DFT results

LiCaH [P4/nmm], (102) surface | DFT-r2SCAN | surface energy: 0.48 J/m²
Sr₂Zn₃Si [Imm2] | DFT-r2SCAN | formation energy: -0.34 eV per atom
Ba₂CaSi₄P₆ [P2₁/m], spin-restricted | DFT-r2SCAN | formation energy: -0.78 eV per atom
MnCoAs [Pnma] | DFT-r2SCAN | shear modulus: 66 GPa | Young's modulus: 160 GPa
RbSrCl₃ [R3̄] | diffusion Monte Carlo on cohesion (with LDA's fixed nodes) | cohesive energy by diffusion Monte Carlo: 3.93 eV per atom
ZnSeO4 [I-4] | DFT-r2SCAN | shear modulus: 7.7 GPa | Young's modulus: 20 GPa
Ca₂CuZn₂P₃ [P6₃/mmc] | r2SCAN+rVV10 | volume: 18.5 Å³ per atom [measured: volume = 19.04 Å³/atom (diffraction)]
ZnSe | a learned potential, Reuss's bound at 300 K, on a structure that the potential relaxed and DFT didn't | Reuss bulk modulus at 300 K by a learned potential: 67.1 GPa [measured: bulk modulus = 62.4 GPa (zincblende)]